Simulation summary

compound; symmetry; case; functional; remark; calculated band gap [eV]; experimental value
C5FeO5; C2/c; -; HSE06; -; 4.82; -
C14H14PtO16; P-1; -; DD-r2SCANH; -; 4.48; -
sulfur hexafluoride; Im-3m; at 6 GPa; r2SCAN; -; 7.84; -
Cd4ZnSe5; I-4; -1.2% (001) biaxial strain; SCAN0; -; 2.41; -
La2VNiO6; R-3; -; HSE06; not the ground state; 2.76; -
YAlCO; R-3m; -; B1WC; -; 1.39; -
BaSrSc4O8; F-43m; -; evGW0@r2SCAN; -; 5.56; -
AlAsSSe3; P1; on the lattice of AlPSSe3; HSE06; -; 1.82; -
V2Ta3Nb2C7; R3m; -; PBEsol+DMFT; -; 0.00; -
monoclinic nickel tungstate; -; ε_[010] = +4.5%, uniaxial; HSE06; -; 3.60; NiWO4 (P2/c): optical gap 3.0 eV (from a Tauc plot that assumes an indirect gap, at room temperature, by optical absorption, on a platelet of compacted powder)
BaAl2HfO6; P4/mmm; -; PBEsol; -; 2.05; -
Ga4TaNb3O16; C2; ε_[001] = -2.4%, uniaxial; r2SCAN; -; 3.70; -
TiNb3Ga4; Pmm2; -; r2SCAN+D3(BJ)-ATM; -; 0.00; -
Ti2CN; C2/m; -; LDA; -; 0.00; -
Y6ScInN8; P2/m; ε_[100] = -1.6%, uniaxial; GW (G0W0@PBEsol); -; 1.11; -
Sc4ZrFe5; P4/mmm; at 6 GPa; HSEsol; doubtful; 0.00; -
Nb2Re2S7Te; Pm; -; HISS; -; 1.10; -
Pt8Al; I4/mmm; -; HSE06; -; 0.00; -
CsCdBiBr6; P-31c; -; DD-RSH-CAM; -; 5.62; -
Sc8ZrN6; R-3; -; HSE06; -; 0.00; -
BaIr2B2; I4/mmm; -; HSEsol; -; 0.00; -
Ca2MnSe3; Cmcm; spins alternating (001) planes; GW (G0W0@HSE06); -; 3.50; -
InBi; P-6m2; +2% uniaxial strain along [0001]; LDA; -; 0.00; -
manganese(III) sulfide; R-3c; -1% (0001) biaxial strain; HSE06; -; 0.00; -
C10H18Br2N4Te2Sn; P-1; -; DD-r2SCANH; -; 4.50; -
Fe5RhPt2; I4/mmm; ε_biax = +2% in the (001) plane, all other strains zero; PBEsol+DMFT; -; 0.00; -
VTiSe3Te; Cm; -; HSE06+D3(BJ); -; 0.00; -
Al4Se3S; P3m1; -; HSE06@PBE; -; 1.97; -
Sc3Cu4; I4/mmm; -; GAM; -; 0.00; -
zirconium germanate; R-3m; -; r2SCAN; -; 2.16; -
In3Se; R-3m; -; HSEsol; -; 0.00; -
zirconium trisulfide; P2_1/m; ε_[001] = -1.5%, uniaxial; SCAN+rVV10; -; 1.45; unstrained ZrS3 (ZrSe3 type, P21/m): optical gap 2.2 eV (optical absorption)